First-principles data

| crystal | space group | system | theory | calculated band gap [eV] | expt. |
|---|---|---|---|---|---|
| ordered RuGe₀.₅Si₀.₅ | Fm3̄m, No. 225 | (110) face, 8.4 Å film | DFT (PBEsol) | 0.0 | bulk RuGe0.5Si0.5 (alloy, P213): band gap = 0.2 eV (electrical transport) |